[TASK] rhombohedral BeSi₄C₄ in R3m: calculated electronic band gap = 1.19 eV
[r2SCAN] hexagonal Dy₂PbN in P6₃/mmc: ρ = 10.76 g/cm3, energy relative to competing phases = 41 meV/atom, DOS at EF = 0.27 per eV per atom
[PBEsol] tetragonal HfZr₂TiHg₄ in P4/mmm: shear modulus = 45 GPa, E-modulus = 120 GPa
[Boltzmann equation in PET-MAD, on a structure that the potential relaxed and DFT didn't] BeZr6I12 in R-3, temperature: 300: proportion of lattice thermal conductivity due to interband phonon tunnelling at 300 K (Boltzmann transport, machine-learned interatomic potential) = 9.00 %, fraction of the scattering of heat-carrying phonons arising from four-phonon (4ph) processes at 300 K in a Boltzmann transport calculation with a machine learning interatomic potential (MLIP) = 10.0 %, phonon MFP at 50% of cumulative κL at 300 K from the Boltzmann transport equation with an MLIP = 30.5 nm, κ_lat (a axis, 300 K, MLIP-BTE) = 0.79 W/(m·K), κ_lat along the b axis at 300 K from the phonon Boltzmann equation with a machine-learned potential = 0.79 W/(m·K), κph ∥ c (300 K, BTE, ML potential) = 0.63 W/(m·K)
[Boltzmann equation in r²SCAN+rVV10] rhombohedral KPbLaSn₂Te₅ in R3m, temperature: 300: isotropic average of the lattice thermal conductivity tensor at 300 K (Boltzmann transport, r2SCAN meta-GGA) = 1.04 W/(m·K), lowest principal lattice thermal conductivity at 300 K from the phonon Boltzmann equation with r2SCAN force constants = 0.66 W/(m·K), r2SCAN Boltzmann-transport lattice thermal conductivity anisotropy (highest/lowest direction) at 300 K = 1.85, mean relative phonon linewidth at 300 K (BTE, r2SCAN) = 2.29 %, proportion of κL due to wave-like phonon tunnelling at 300 K (Boltzmann equation, r2SCAN) = 15.23 %
[r²SCAN, at 300 K with vibrations] β-B2O3 in Cmc21: r2SCAN volume at 300 K including vibrational effects = 7.56 Å³/atom; vs expt.: B2O3 (P3121): volume 9.05 Å³/atom (diffraction)
[r²SCAN+rVV10] trigonal ZnIn₆SiAs₂Se₉ in P3m1: mean atomic volume = 30.5 Å³/atom
[r2SCAN] trigonal ScIr₂O₆ in P-31m: enthalpy of formation = -1.60 eV per atom